Simulation summary

According to r2SCAN, Mn2 Pd1 Te4 (C2/m) has an atomic volume of 24.6 Å3/atom. At the r2SCAN+rVV10 level, Cl2 Gd1 I1 (C2/m) shows an atomic volume of 35.2 Å3/atom. According to r2SCAN+rVV10, C$_{15}$H$_{19}$IN$_2$O$_2$S (P-1) has an atomic volume of 10.1 Å3/atom. At the r2SCAN+rVV10 level, Cl1 La1 O7 Pb6 (C2/m) shows an atomic volume of 20.5 Å3/atom. Measurements on it find a volume of 20.70 Å³/atom (293 K, diffraction).